{"formula": "Mg₂GeSiO₆", "sg": "Cc, no. 9", "xc": "PBE", "calculated bandgap energy [eV]": 3.4}
{"formula": "Ni₂GeSi", "sg": "P2₁/m, no. 11", "xc": "PBE", "electronic density of states near the Fermi level (within about 0.2 eV) [states/eV per atom]": 0.291}
{"formula": "rock salt RbI", "sg": "Fm3̄m, no. 225", "xc": "rSCAN", "calculated bandgap energy [eV]": 4.4, "experimental value": "band gap = 6.1 eV (rocksalt)"}
{"formula": "ZnO", "sg": "P4/mmm, no. 123", "xc": "LDA+U", "atomic volume [Å^3/atom]": 13, "experimental value": "ZnO (P63mc): volume = 11.90 Å³/atom (298 K, diffraction)"}
{"formula": "Sb₃InSe₂Te₄", "case": "atomically thin sheet", "xc": "HSE06@PBE", "calculated bandgap energy [eV]": 0.9}
{"formula": "pyrochlore La₂Hf₂O₇", "xc": "PBE0@PBE", "calculated bandgap energy [eV]": 6.9, "experimental value": "La2Hf2O7 (Fd-3m): band gap = 5.6 eV (film, photoconductivity)"}
{"formula": "FeAsI", "sg": "Pmn2₁, no. 31", "xc": "PBEsol", "remark": "doubtful: the gap is so narrow that the bands may be inverted", "electron effective mass m* [m_e]": 1.31}
{"formula": "Si₂CGe", "sg": "Cm, no. 8", "case": "uniaxial strain ∥ [100]: +2.4%", "xc": "PBEsol", "electronic density of states near the Fermi level (within about 0.4 eV) [states/eV per atom]": 0.191, "energy difference ΔE with respect to the unstrained lattice [meV/atom]": 4.132, "longitudinal stress in uniaxial tension (+) or compression (−) [GPa]": 3.268}